* AgCu2Co in P-6m2: EAM (force field) (remark: without LO-TO splitting) top zone-centre optical mode 264 cm⁻¹
* O2 Sn1 Zn1 in R3m: PBE (remark: without LO-TO splitting) top zone-centre optical mode 486 cm⁻¹
* Sc3AlN4 in Pm-3m: PET-MAD-S 1.6 (machine-learned potential) (remark: without LO-TO splitting) top zone-centre optical mode 561 cm⁻¹
* Ba3HfTi2O9 in P4mm: MACE-MPA-0 (machine-learned potential) (remark: without LO-TO splitting) top zone-centre optical mode 743 cm⁻¹
* Al6 As1 P5 in Cm: PET-OMAD-S (machine-learned potential) (remark: without LO-TO splitting) top zone-centre optical mode 438 cm⁻¹
* R8 Si in R-3, +1% biaxial strain in the (0001) plane: PBEsol (remark: without LO-TO splitting) top zone-centre optical mode 476 cm⁻¹; vs experiment: unstrained Si (diamond, Fd-3m): highest zone-centre phonon 521 cm⁻¹ (Raman scattering)
* CsCl-type LaZn in Pm-3m, -3% biaxial strain in the (111) plane, other dimensions held: PBE (remark: without LO-TO splitting) top zone-centre optical mode 134 cm⁻¹
* B2 CoAl in Pm-3m, +2% biaxial strain in the (001) plane: PBE (remark: without LO-TO splitting) top zone-centre optical mode 312 cm⁻¹
* ordered PbHf0.5Ti0.5O3 in P4mm: MACE-MPA-0+D3(BJ) (machine-learned potential) (remark: without LO-TO splitting) top zone-centre optical mode 738 cm⁻¹
* In1 Te1 in P6_3/mmc: PBEsol+D3(BJ) (remark: without LO-TO splitting) top zone-centre optical mode 210 cm⁻¹
* Y2GeSiO7 in Cm: PBE (remark: without LO-TO splitting) top zone-centre optical mode 989 cm⁻¹
* hexagonal close-packed Ag, -2% biaxial strain in the (0001) plane: PET-OMat-S (machine-learned potential) (remark: without LO-TO splitting) top zone-centre optical mode 159 cm⁻¹
* B6 Ca1 in Pm-3m: LDA (remark: without LO-TO splitting) top zone-centre optical mode 1315 cm⁻¹; vs experiment: highest zone-centre phonon 1291 cm⁻¹ (13 K, Raman scattering)
* anatase (TiO2): PET-OMAD-S (machine-learned potential) (remark: without LO-TO splitting) top zone-centre optical mode 614 cm⁻¹; vs experiment: highest zone-centre phonon 639 cm⁻¹ (anatase, powder, Raman)
* C5 Ge4 Si5 in Cm: PET-OMat-S (machine-learned potential) (remark: without LO-TO splitting) top zone-centre optical mode 828 cm⁻¹
* BaAgBi in P63/mmc, at 1.5 GPa: PBEsol (remark: without LO-TO splitting) top zone-centre optical mode 137 cm⁻¹
* ZrCu2Ag in Fm-3m: MACE-MPA-0 (machine-learned potential) (remark: without LO-TO splitting) top zone-centre optical mode 168 cm⁻¹
* half-Heusler HfNiSn in F-43m, -4.5% uniaxial strain along [111], other dimensions held: PET-MAD-S 1.6 (machine-learned potential) (remark: without LO-TO splitting) top zone-centre optical mode 270 cm⁻¹
* CuAgCl2 in P4/mmm, on the lattice of NaAgCl2: PBEsol (remark: without LO-TO splitting) top zone-centre optical mode 170 cm⁻¹
* Li2NaBi in Fm-3m: PBEsol (remark: without LO-TO splitting) top zone-centre optical mode 285 cm⁻¹
* Cu3Au-type PtCu3: PW91 (remark: without LO-TO splitting) top zone-centre optical mode 228 cm⁻¹
* Ba1 Cd2 P2 in P-3m1: PET-OMat-S (machine-learned potential) (remark: without LO-TO splitting) top zone-centre optical mode 245 cm⁻¹; vs experiment: highest zone-centre phonon 262 cm⁻¹ (powder, Raman)
* C, nanosheet, +3.2% biaxial strain in its plane: SCAN (remark: without LO-TO splitting) top zone-centre optical mode 1405 cm⁻¹
* alpha-AgGaO2 in R-3m: r2SCAN (remark: without LO-TO splitting) top zone-centre optical mode 668 cm⁻¹; vs experiment: highest zone-centre phonon 674 cm⁻¹ (3-layer polytype, powder, Raman)